{"formula": "HfTi2Si3", "sg": "C2", "xc": "r2SCAN meta-GGA", "density of states within about 0.4 eV of the Fermi level [states/eV per atom]": 0.394}
{"formula": "Cr2As", "sg": "No. 225", "xc": "DFT (PBEsol)", "remark": "not the ground state", "density of states within about 0.4 eV of the Fermi level [states/eV per atom]": 1.316, "spin polarisation near the Fermi level [%]": 47.45, "highest zone-centre vibration of the computed cell [cm⁻¹]": 319.6, "largest spin moment on one atom [μB]": 1.876, "measured": "Cr2As (P4/nmm): ordered moment = 0.4 μB (for Cr, neutron diffraction)"}
{"formula": "Hf3TaAl2C2", "sg": "No. 187", "xc": "r2SCAN meta-GGA", "density of states within about 0.4 eV of the Fermi level [states/eV per atom]": 0.293, "energy relative to the P3m1 order [meV/atom]": 0.241}
{"formula": "Ba4Zn6TlGaSn8", "sg": "No. 121", "xc": "r2SCAN meta-GGA", "density of states within about 0.4 eV of the Fermi level [states/eV per atom]": 0.260}
{"formula": "NpGa3", "sg": "P4/mmm", "case": "+0.75% uniaxial strain along [110]", "xc": "HSE06 hybrid DFT", "remark": "not the ground state", "density of states within about 0.4 eV of the Fermi level [states/eV per atom]": 0.335, "largest spin moment on one atom [μB]": 3.525, "measured": "unstrained NpGa3 (Pm-3m): ordered moment = 1.56 μB (polycrystal, for Np, 237Np Mössbauer hyperfine field)"}
{"formula": "CrTaN2", "sg": "No. 8", "xc": "TM", "density of states within about 0.4 eV of the Fermi level [states/eV per atom]": 0.180, "largest spin moment on one atom [μB]": 2.437}
{"formula": "Pd6AuCu2Sn3", "sg": "No. 47", "case": "-1.5% biaxial strain in the (010) plane", "xc": "DFT (PBEsol)", "density of states within about 0.4 eV of the Fermi level [states/eV per atom]": 0.444, "energy relative to the unstrained cell [meV/atom]": 3.371, "mean in-plane stress, positive in tension [GPa]": -2.525}
{"formula": "Ta2CrWN2", "sg": "No. 11", "xc": "MS-PBEl", "density of states within about 0.4 eV of the Fermi level [states/eV per atom]": 0.298}
{"formula": "LiNbIrAl", "sg": "No. 129", "xc": "HSE06 hybrid DFT", "density of states within about 0.4 eV of the Fermi level [states/eV per atom]": 0.260}
{"formula": "CrHgO2", "sg": "R-3m", "case": "spins parallel", "xc": "r2SCAN meta-GGA", "density of states within about 0.4 eV of the Fermi level [states/eV per atom]": 0.392, "spin polarisation near the Fermi level [%]": 77.60, "largest spin moment on one atom [μB]": 2.554}
{"formula": "VNiSi", "sg": "Pnma", "case": "-3% biaxial strain in the (010) plane", "xc": "rMS-RPBEl", "density of states within about 0.4 eV of the Fermi level [states/eV per atom]": 0.765}
{"formula": "Ta3ReS8", "sg": "No. 187", "case": "+1.5% biaxial strain in the (0001) plane", "xc": "DFT-LDA", "density of states within about 0.4 eV of the Fermi level [states/eV per atom]": 0.612}
{"formula": "Ti6NbAl5", "sg": "No. 10", "case": "at 16 GPa", "xc": "HSE06 hybrid DFT", "density of states within about 0.4 eV of the Fermi level [states/eV per atom]": 0.501}
{"formula": "In2Al4N3As3", "sg": "Cm", "xc": "DFT (PBEsol)", "density of states within about 0.4 eV of the Fermi level [states/eV per atom]": 0.145}
{"formula": "Ru2CoNiAl4", "sg": "P4/mmm", "case": "P4/mmm order with 33% unlike pairs", "xc": "r2SCAN meta-GGA", "density of states within about 0.4 eV of the Fermi level [states/eV per atom]": 0.490, "energy relative to the P4/mmm order with 100% unlike pairs [meV/atom]": 42.22}
{"formula": "Ir3Rh3Pt2Al8", "sg": "No. 42", "case": "Fmm2 order with 43% unlike pairs", "xc": "MS1", "density of states within about 0.4 eV of the Fermi level [states/eV per atom]": 0.260}